Calculations on Cu3SbSe4 in I-42m with vdW-DF2 yield a density of electronic states g(E) within roughly 0.2 eV on either side of the Fermi level of 0.552 states/eV per atom. With SCAN, we obtain for the Ta-Ti compound TaTi in P4/nmm (biaxial ε∥ = -1.5%, (100) plane) a volume of 17.1 Å³ per atom. Calculations on FeNiPt2 in P-1 with HSEsol yield a calculated Eg of 0.00 eV. With SevenNet-l3i5 (machine-learned potential), we obtain for the Y-Fe-Ga compound Y3FeGa5 in P-62m a Hill shear modulus of 28.88 GPa, a modulus of elasticity (Hill average) of 76.72 GPa, an elastic stiffness constant C11 of 101.4 GPa, an elastic stiffness constant C12 of 51.90 GPa, an elastic stiffness constant C13 of 62.61 GPa and an elastic stiffness constant C33 of 118.2 GPa. Calculations on ytterbium manganese antimonide (YbMnSb2) in P4/nmm (up-up-down-down spin configuration) with BLYP (remark: 4f moments left out) yield a density of electronic states g(E) within roughly 0.4 eV on either side of the Fermi level of 0.612 states/eV per atom, a largest on-site spin moment of 3.425 μ_B and an energy difference ΔE with respect to the FM-initialised solution of -48.53 meV per Mn atom. In the lab, YbMnSb2 (orthorhombic Pnma) shows an ordered moment of 3.17 μB (single crystal, for Mn, single-crystal neutron diffraction). With PBEsol+D3(BJ), we obtain for Si2C3 in C2/m a hole eff. mass (directional harmonic avg.) of 0.423 m_e. Calculations on Pt2TiTeSe5 in Cm with optPBE-vdW (remark: doubtful: it relaxed to a cell whose proportions differ from the given one's by over 8%) yield a volume of 24.4 Å³ per atom. With SevenNet-l3i5+D3(BJ) (machine-learned potential), we obtain for Cd3Be2Se4Te in Imm2 (remark: without LO-TO splitting) a highest Γ-point phonon frequency of 522 cm^-1. With DFT-r2SCAN, we obtain for calcium tungsten fluoride (CaWF6) in Fm-3m (remark: doubtful: two programs disagree under PBEsol) a volume of 18.8 Å³ per atom. With r²SCAN+rVV10, we obtain for C6H11F6N2P in P2_1/c (under 2 GPa) (remark: doubtful) a hole eff. mass (directional harmonic avg.) of 6.211 m_e. With DFT-r2SCAN, we obtain for Cd6STeSe4 in C2/m a density of electronic states g(E) within roughly 0.4 eV on either side of the Fermi level of 0.269 states/eV per atom. With rev-vdW-DF2, we obtain for WV2S4Se2 in P3m1 a ΔEf of -0.86 eV/atom. Calculations on Sn3S2Se2Te2 in P3m1 with rev-vdW-DF2 yield a ΔEf of -0.27 eV/atom. Calculations on the Ti-Fe-Al compound TiFe2Al in P4/mmm (biaxial ε∥ = -0.75%, (100) plane) with PET-OMat-S (machine-learned potential) yield a frequency of the lowest Γ-point optical mode (negative values denote imaginary frequencies) of 195.4 cm^-1. Calculations on In3Al3P4As2 in P3m1 with AM05 (remark: doubtful: it includes the strain energy of another functional's geometry) yield a ΔEf of -0.31 eV/atom. With vdW-DF-C09, we obtain for ordered Hf0.25Zr0.75P in P-6m2 a density of electronic states g(E) within roughly 0.4 eV on either side of the Fermi level of 0.305 states/eV per atom. Calculations on KAg3CdC6N6 in P312 with DSH yield a calculated Eg of 6.04 eV. With DFT-HSE06, we obtain for the Nb-Pb compound Nb5Pb in Cmmm (biaxial ε∥ = -0.5%, (010) plane) a calculated Eg of 0.00 eV. Calculations on Mg3Zn3S4Se2 in P3m1 (-1% uniaxial deformation along [1-100]) with DFT-HSE06 yield a CBM effective mass of 0.21 m_e. With HSE06+D3(BJ), we obtain for AgC4N3 in Ima2 a calculated Eg of 4.68 eV. Calculations on the Au-Sn-Bi compound Au2SnBi in P-6m2 with PET-OMat-S (machine-learned potential) yield a ΘD (elastic) of 109.2 K. With DFT-PBEsol, we obtain for ordered In0.2Al0.8As0.8Sb0.2 in I-4m2 (under 2 GPa) an onset of the high-absorption region (α ≥ 10/μm) of 2.195 eV, a R(589 nm) of 37.33 %, a refractive index at 589 nm of 4.105, an optical extinction coefficient at a wavelength of 589 nm of 0.375, a refractive index at 193 nm of 1.007 and an optical extinction coefficient at a wavelength of 193 nm of 2.458. With TASK, we obtain for Cu2InBTe4 in I-4 (remark: doubtful) a CBM effective mass of 0.41 m_e. Calculations on MoFe3 in Pmmn with PBEsol+DMFT yield a maximum dynamically screened moment of a d shell in the paramagnetic state of 0.431 μ_B, a largest instantaneous d-shell magnetic moment of 1.857 μ_B and a quasiparticle mass enhancement factor m*/mb of 1.537.